First-principles data

Rb3BiF6 (R3), neutral Rb vacancy (site 3 of 3), 30-atom cell by DD-RSH-CAM (remark: doubtful) => calculated widest gap in the density of states around EF 4.727 eV
In4Ga4P7As (Cm) by r²SCAN => calculated widest gap in the density of states around EF 1.006 eV, calculated HOMO-LUMO energy gap ΔEHL 1.006 eV
MgCd2SeTe2 (P1) by B3LYP => calculated widest gap in the density of states around EF 2.149 eV, calculated HOMO-LUMO energy gap ΔEHL 2.149 eV
GaP by HSE => calculated widest gap in the density of states around EF 2.259 eV, calculated HOMO-LUMO energy gap ΔEHL 2.259 eV [observed: band gap 2.24 eV (300 K)]
Ba3Hf2MnO9 (P-3m1) by OFR2 => calculated widest gap in the density of states around EF 2.063 eV, calculated HOMO-LUMO energy gap ΔEHL 2.063 eV
Rb2LiCrBr6 (P-3m1) by HSE => calculated widest gap in the density of states around EF 3.043 eV, calculated HOMO-LUMO energy gap ΔEHL 3.043 eV, maximum local spin moment 3.031 μB
InSiTe3 (P-31m), Tl on the Si site (TlSi), 1 in 6 by HSE06+D3(BJ) => calculated widest gap in the density of states around EF 0.301 eV, calculated HOMO-LUMO energy gap ΔEHL 0.000 eV
Pb7Se3Te4 (Cm), Cd on the Pb site (CdPb) (site 2 of 7), 1 in 21 by DFT-LDA => calculated widest gap in the density of states around EF 0.486 eV, calculated HOMO-LUMO energy gap ΔEHL 0.486 eV
Sn2Ge4SeTe5 (P3m1), Bi on the Sn site (BiSn) (3-fold site), 1 in 6 by HSE => calculated widest gap in the density of states around EF 0.206 eV, calculated HOMO-LUMO energy gap ΔEHL 0.000 eV
Al2GeSe (I-42d), P on the Se site (PSe), 1 in 10 by HSE => calculated widest gap in the density of states around EF 1.738 eV, calculated HOMO-LUMO energy gap ΔEHL 0.000 eV
Ba2V3O9 (P2_1), Hf on the vanadium site (Hf_V) (site 3 of 3), 1 in 6 by HSE (remark: doubtful) => calculated widest gap in the density of states around EF 3.474 eV
delta-SrSiO3, Lu on the Sr site (LuSr) (site 3 of 3), 1 in 6 by GGA-PBEsol (remark: doubtful: the moment doesn't fit the electron count, so bands are partly filled on this k-mesh) => calculated widest gap in the density of states around EF 3.887 eV, calculated HOMO-LUMO energy gap ΔEHL 0.000 eV
Cs3LaI6 (P42/m) by vdW-DF3-opt2 => calculated widest gap in the density of states around EF 3.379 eV, calculated HOMO-LUMO energy gap ΔEHL 3.379 eV
MgO2 (Pa-3), Li on the Mg site (LiMg), 1 in 16 by GGA-PBEsol => calculated widest gap in the density of states around EF 3.801 eV, calculated HOMO-LUMO energy gap ΔEHL 0.000 eV [observed: MgO2 (Pa-3): optical gap 4.41 eV (nanostructure, UV-Vis absorption)]
Mn2GeBr6 (C2/m), Te on the Br site (TeBr) (next to 2 Ge and 1 Mn), 1 in 24 by r²SCAN+rVV10 => calculated widest gap in the density of states around EF 1.792 eV, calculated HOMO-LUMO energy gap ΔEHL 0.117 eV
rhombohedral perovskite BiAlO3 by r²SCAN0+SOC (remark: doubtful) => calculated widest gap in the density of states around EF 4.910 eV, calculated HOMO-LUMO energy gap ΔEHL 4.910 eV
Y3In3Ga2N8 (Pm) by revPBE0 => calculated widest gap in the density of states around EF 2.464 eV, calculated HOMO-LUMO energy gap ΔEHL 2.464 eV
scheelite-type BaWO4 (I4_1/a), Mg on the W site (MgW), 25% Mg by r²SCAN => calculated widest gap in the density of states around EF 2.176 eV, calculated HOMO-LUMO energy gap ΔEHL 1.135 eV
PbHgZn2Te4 (Pmm2), neutral Te monovacancy (VTe) (next to 1 Hg, 1 Pb and 2 Zn), 32-atom cell by HSE => calculated widest gap in the density of states around EF 1.454 eV, calculated HOMO-LUMO energy gap ΔEHL 1.454 eV
CsLaSTe (R3m) by N12 => calculated widest gap in the density of states around EF 1.764 eV, calculated HOMO-LUMO energy gap ΔEHL 1.764 eV
YTiNO2 (I212121), neutral O interstitial, 40-atom cell by evGW@r²SCAN => calculated widest gap in the density of states around EF 2.435 eV, calculated HOMO-LUMO energy gap ΔEHL 2.435 eV
Cs3RbAg2Bi2 (Pm), K on the Cs site (KCs) (site 1 of 3), 8.33% K by HSE => calculated widest gap in the density of states around EF 1.216 eV, calculated HOMO-LUMO energy gap ΔEHL 1.216 eV
SiGe (P-4m2), Bi on the Ge site (BiGe) (next to 4 Si), 1 in 32 by HSE => calculated widest gap in the density of states around EF 0.710 eV, calculated HOMO-LUMO energy gap ΔEHL 0.000 eV [observed: Si0.5Ge0.5 (alloy, amorphous): optical gap 1.45 eV (film, hydrogenated a-Si,Ge:H, about 50 at.% Ge, glow discharge, Tauc plot)]
Ga6AlAs4Sb3 (P1), neutral As-on-Sb antisite (site 3 of 3), 28-atom cell by HSE => calculated widest gap in the density of states around EF 0.952 eV, calculated HOMO-LUMO energy gap ΔEHL 0.952 eV
W3MoS2Se6 (P-6m2), I on the S site (IS), 1 in 6 by HSE06+D3(BJ) => calculated widest gap in the density of states around EF 0.829 eV, calculated HOMO-LUMO energy gap ΔEHL 0.000 eV
Pb2Cd2S3Te (P1), neutral S monovacancy (VS) (site 2 of 3), 32-atom cell by MN12-SX (remark: doubtful) => calculated widest gap in the density of states around EF 0.655 eV
Rb2Mn3S4 (C2/m), neutral native Rb interstitial (Rb_i), 36-atom cell by r²SCANh (remark: not the ground state) => calculated widest gap in the density of states around EF 1.614 eV, total spin magnetic moment of the cell 59 μB, maximum local spin moment 4.354 μB
1T-HfSe2 (P-3m1) by HSE06+D3(BJ) => calculated widest gap in the density of states around EF 0.773 eV, calculated HOMO-LUMO energy gap ΔEHL 0.773 eV [observed: band gap 1.13 eV (n-type)]
In4Al4P3As5 (Cm) by HSE => calculated widest gap in the density of states around EF 1.691 eV, calculated HOMO-LUMO energy gap ΔEHL 1.691 eV
AlNbO4 (P2/c), Mg on the Al site (MgAl), 1 in 8 by HSEsol (remark: doubtful: the k-mesh, or the interpolation on it, may be too coarse) => calculated widest gap in the density of states around EF 4.633 eV, total spin magnetic moment of the cell 0.255 μB, maximum local spin moment 0.029 μB
SrAl4O7 (C2/c), In on the Al site (InAl) (site 1 of 2), 1 in 16 by HISS => calculated widest gap in the density of states around EF 6.276 eV, calculated HOMO-LUMO energy gap ΔEHL 6.276 eV [observed: SrAl4O7 (C2/c): optical gap 5.11 eV (powder, doped with 15% Dy3+, combustion synthesis, UV absorption)]
HgZnSSe (R3m), neutral Zn vacancy, 28-atom cell by r²SCAN => calculated widest gap in the density of states around EF 0.726 eV, calculated HOMO-LUMO energy gap ΔEHL 0.000 eV